Computed values

| crystal | space group | case | method | remark | result | measured |
|---|---|---|---|---|---|---|
| lanthanum arsenide (LaAs) | P63/mmc, no. 194 | initially wurtzite | LAK | - | volume 37.3 Å³/atom | LaAs (Fm-3m): volume = 29.09 Å³/atom (diffraction) |
| Ba2BiVO6 | P4/mmm, no. 123 | - | DFT (PBE) | - | net magnetic moment 0.07 μB/atom | - |
| Ti2Rh3Co3 | P-4m2, no. 115 | +0.5% (001) biaxial strain | DFT (PBE) | - | volume 13.0 Å³/atom | - |
| TaNb2VO10 | Pm | at 4 GPa | DFT (PBEsol) | doubtful | mean electron effective mass 2.00 m_e | - |
| BaCdF4 | R-3m, no. 166 | - | DFT (PBEsol) | - | shear modulus (Hill average) 14.69 GPa; Young's modulus (Hill average) 41.52 GPa; elastic constant C11 89.19 GPa; elastic constant C12 76.41 GPa; elastic constant C13 66.26 GPa | - |
| B2AlP2Sb | P3m1 | - | HSE06@PBE | - | calculated band gap 1.18 eV | - |
| B2CS | R3m, no. 160 | - | DFT (PBEsol) | - | formation energy -0.08 eV/atom | - |
| sodium metaphosphate (NaPO3) | R-3c, no. 167 | - | DFT (PBE) | - | volume 14.6 Å³/atom | NaPO3 (P21/c): volume = 13.00 Å³/atom (diffraction) |